Calculated properties

When In4Te3 [Pnnm, #58] is calculated with PBE0, the calculated minimum direct band gap is 1.22 eV. In experiments on it, the band gap is 0.46 eV. We ran PBE0 on LuFe2O4 [R-3m] and found that its calculated minimum direct band gap is 2.12 eV. In the lab, it shows an optical gap of 0.5 eV (roughly, the onset of charge transfer from Fe²⁺ to Fe³⁺, at an unstated temperature, from optical transmittance, on a single crystal). When zincblende BP [F-43m, #216] is calculated with B3LYP, the enthalpy of formation is -0.47 eV per atom. Measurements on it find a formation enthalpy of -27.6 kcal/mol (cubic, 298 K). When Ni2NbAl [Fm-3m] is calculated with r²SCAN+rVV10, the cohesive energy per atom is 5.53 eV per atom.